{"formula": "Mn5Ni4Zn3O16", "sg": "P-4m2", "xc": "PBE+U", "largest single-site spin moment (m_max) [μB]": 4.470}
{"formula": "TaCo6Ge6", "sg": "P6/mmm", "xc": "DFT (PBE)", "cell volume per atom [Å3/atom]": 13.0}
{"formula": "Co5Cu3", "sg": "P-6m2", "case": "biaxially strained by +1.2% in the (0001) plane", "xc": "DFT (PBE)", "theoretical electronic band gap [eV]": 0.00}
{"formula": "LaGeAlTiO6", "sg": "F-43m", "xc": "DFT (r2SCAN)", "electron effective mass [m_0]": 0.44}
{"formula": "willemite-II silicon nitride", "sg": "I-43d", "xc": "HSE06@PBE", "theoretical smallest direct gap [eV]": 5.637, "expt.": "Si3N4 (Fd-3m): band gap = 5.05 eV"}
{"formula": "TaNb2WC4", "sg": "Pmm2", "xc": "DFT (PBEsol)", "cell volume per atom [Å3/atom]": 11.1}
{"formula": "ZrV3N4", "sg": "Pm-3m", "xc": "MACE-MPA-0 (machine-learned potential)", "bulk modulus B_0 [GPa]": 237}
{"formula": "In2AlAsSb2", "sg": "P3m1", "case": "biaxially strained by +2% in the (0001) plane", "xc": "DFT (LDA)", "theoretical electronic band gap [eV]": 0.00}
{"formula": "silicon", "sg": "I4/mmm", "case": "starting from the Immm structure", "xc": "DFT (PBE)", "D_calc [g/cm3]": 3.199, "average distance from each atom to its closest neighbor [Å]": 2.650, "lattice parameter along the a axis [Å]": 3.317, "c-axis length [Å]": 2.650, "shortest interatomic distance involving Si [Å]": 2.650, "expt.": "Si (cubic, Fd-3m): density = 2.33 g/cm³ (298 K)"}
{"formula": "aluminum niobate", "sg": "P-4m2", "case": "at the lattice parameters of ScNbO4", "xc": "DFT (r2SCAN)", "hole effective mass (harmonic mean over directions) [m_0]": 1.030}
{"formula": "ferrous chloride", "sg": "C2/m", "xc": "rev-vdW-DF2", "remark": "not the ground state", "lattice parameter along the a axis [Å]": 6.214, "lattice constant b [Å]": 3.444, "c-axis length [Å]": 6.131, "D_calc [g/cm3]": 3.410, "average distance from each atom to its closest neighbor [Å]": 2.449, "conventional unit-cell parameter β [degrees]": 109.8, "expt.": "FeCl2 (hexagonal, R-3m): density = 3.16 g/cm³ (298 K)"}
{"formula": "carbon", "sg": "R-3m", "case": "uniaxial strain ∥ [11-20]: +0.5%", "xc": "r2SCANh", "theoretical electronic band gap [eV]": 0.00, "expt.": "unstrained C (phase not stated): band gap = 5.5 eV (293 K, insulating carbon)"}